Q: What does RPBE give for Zn₅S₄Se in I-4m2?
A: The volume is 22 Å³/atom.

Q: What does PET-MAD-S 1.6 (machine-learned potential) give for Ti₂VCN₂ in C2 (C2 ordering)?
A: The volume is 9 Å³/atom.

Task: estimate the PET-OMAD-S (machine-learned potential) result for WTiO4 in Pnc2 (-0.8% uniaxial strain along [100]).
Answer: volume 11 Å³/atom

Task: estimate the GFN1-xTB (tight binding) result for WTiSSe₃ in P3m1 ((0001) biaxial strain, ε = -1.5%).
Answer: volume 18 Å³/atom

Q: What does DFT-r2SCAN give for zirconia in P4₂/nmc (pressure: 5 GPa)?
A: The volume is 11 Å³/atom.
Experiment gives ZrO2 (P42/nmc) at ambient pressure a volume of 11.13 Å³/atom (diffraction).

Task: estimate the DFT-PBEsol result for ScIn₂N₃ in Cmc2₁.
Answer: volume 15 Å³/atom

Q: What does DFT-PBE give for Fe₃Cu₇Sn₃ in P6₃?
A: The volume is 14 Å³/atom.

Task: estimate the MACE-MPA-0 (machine-learned potential) result for HfZr₂NbO₈ in Pmm2.
Answer: volume 11 Å³/atom

Task: estimate the DFT-PBEsol result for Cd₃Mn₂Te₅ in R-3m (under uniaxial strain of +0.75% in the [11-20] direction) (remark: not the ground state).
Answer: volume 25 Å³/atom

Task: estimate the PBE+D3(BJ) result for copper(II) chloride in P4/mmm.
Answer: volume 25 Å³/atom
Experiment gives CuCl2 (C2/m) a volume of 21.92 Å³/atom (diffraction).

Q: What does SevenNet-0 (machine-learned potential) give for Hf₃SiO₈ in P2/m?
A: The volume is 11 Å³/atom.

Q: What does DFT-PBEsol give for Sc₅InN₆ in C2/m?
A: The volume is 11 Å³/atom.

Q: What does CHGNet 0.3.0 (machine-learned potential) give for HfZrTi₂Ge₄Si₄ in C222 (under uniaxial strain of -1.5% in the [010] direction)?
A: The volume is 17 Å³/atom.

Q: What does DFT-r2SCAN give for Al₃PAs₂ in P3m1 ((0001) biaxial strain, ε = +0.5%)?
A: The volume is 22 Å³/atom.

Task: estimate the DFT-PBEsol result for PdNi6Cu2Sn3 in P-3m1.
Answer: volume 13 Å³/atom

Q: What does DFT-PBEsol give for B2 iron monoaluminide (pressure: 7.5 GPa)?
A: The volume is 11 Å³/atom.
In the lab, FeAl (Pm-3m) at ambient pressure shows a volume of 12.32 Å³/atom (diffraction).